Simulation summary

pyrite-type nickel diselenide (space group Pa-3) by HSE06 → m_spin(Ni) 1.48 μ_B
calcite-type nickel(II) carbonate by PBE → m_spin(Ni) 1.55 μ_B [measured: ordered moment = 1.9 μB (for Ni, at 4.5 K, by neutron diffraction, on a powder)]
CdCl2-type nickel(II) chloride (space group R-3m) by vdW-DF2 → m_spin(Ni) 1.49 μ_B [measured: ordered moment = 2.11 μB (for Ni)]
NiNb2O6 (space group Pbcn) by PBE+U → m_spin(Ni) 1.73 μ_B
rutile-type nickel(II) fluoride by r²SCAN-L → m_spin(Ni) 1.67 μ_B [measured: ordered moment = 2 μB (tetragonal, for Ni, 23 K)]
NiSO4 (space group Cmcm) by RPBE → m_spin(Ni) 1.60 μ_B [measured: ordered moment = 2.1 μB (orthorhombic, for Ni, 4.2 K)]
Heusler Ni₂MnSn by vdW-DF3-opt2 → m_spin(Ni) 0.23 μ_B, m_spin(Mn) 3.47 μ_B
perovskite potassium nickel trifluoride by B3LYP → m_spin(Ni) 1.73 μ_B [measured: ordered moment = 2.2 μB (perovskite, for Ni)]
LaNiO₂ (space group P4/mmm) by RPBE → m_spin(Ni) 0.74 μ_B
Ni31Si12 (space group P321) by LAK → m_spin(Ni) 0.00 μ_B
nickel(II) tungstate (space group P2/c) by r²SCAN+D4 → m_spin(Ni) 1.63 μ_B [measured: ordered moment = 2.25 μB (for Ni, by neutron diffraction, on a single crystal)]
La4310 (space group Cmce) by LDA → m_spin(Ni) 0.00 μ_B
millerite (NiS) (space group R3m) by HSE06 → m_spin(Ni) 1.21 μ_B [measured: NiS (phase not stated): ordered moment = 1.7 μB (for Ni, antiferromagnetic phase, absolute moment)]
polydymite (trinickel tetrasulfide) by OFR2 → m_spin(Ni) 0.00 μ_B
Li₃NiCoMnO₆ (space group C2) by optB86b-vdW → m_spin(Ni) 1.42 μ_B, m_spin(Mn) 2.42 μ_B
Nd₃Ni₁₃B₂ (space group P6/mmm) by vdW-DF2 (remark: 4f moments left out) → m_spin(Ni) 0.26 μ_B
hexagonal dinickel phosphide by HSE06+D3 → m_spin(Ni) 0.00 μ_B
Heusler Ni₂ZrAl by revPBE+D3 → m_spin(Ni) 0.00 μ_B
Yb₂Ni₁₂P₇ (space group P-6) by PBE+U → m_spin(Ni) 0.88 μ_B
CdCl2-type nickel(II) iodide by rev-vdW-DF2 → m_spin(Ni) 1.19 μ_B [measured: ordered moment = 1.6 μB (for Ni, at 4.2 K)]
kotoite-type nickel orthoborate by revPBE → m_spin(Ni) 1.57 μ_B
C16 Zr2Ni (space group I4/mcm) by r²SCANh → m_spin(Ni) 0.00 μ_B
Heusler Ni₂TiGa by HSE06 → m_spin(Ni) 0.22 μ_B, m_spin(Ti) 0.18 μ_B
Ba3NiTa2O9 (space group P-3m1) by r²SCANh → m_spin(Ni) 1.74 μ_B